Crystal; Space group; Method; Result; experiment
indium nitride; -; GGA-PBE; volume per atom 16.3 Å³ per atom; volume = 15.39 Å³/atom (diffraction)
luzonite-type In0.75Ga0.25As; #215; PET-OMat-S (machine-learned potential); "Vickers hardness (empirical model) 4.068 GPa; isotropic aggregate V_P 4.057 km s⁻¹; transverse wave speed c_T in a polycrystalline solid 2.262 km s⁻¹; Debye temperature Θ_D from the average sound velocity 246.5 K"; -